Computed values

| Formula | System | measured | Method | Cell length a [Å] | b-axis lattice constant [Å] | c [Å] | Volumetric mass density [g/cm3] | Average nearest-neighbor distance ⟨dNN⟩ [Å] | Shortest O nearest-neighbour distance [Å] |
|---|---|---|---|---|---|---|---|---|---|
| modified spinel Mg2SiO4 | under an applied pressure of 20 GPa | Mg2SiO4 (Imma): a = 5.698, b = 11.438, c = 8.257 Å (diffraction, on the paper's own axes); Mg2SiO4 (β, Imma) at ambient pressure: density 3.474 g/cm³ (300 K) | DFT (r2SCAN) | 5.536 | 11.12 | 7.929 | 3.830 | 1.741 | 1.609 |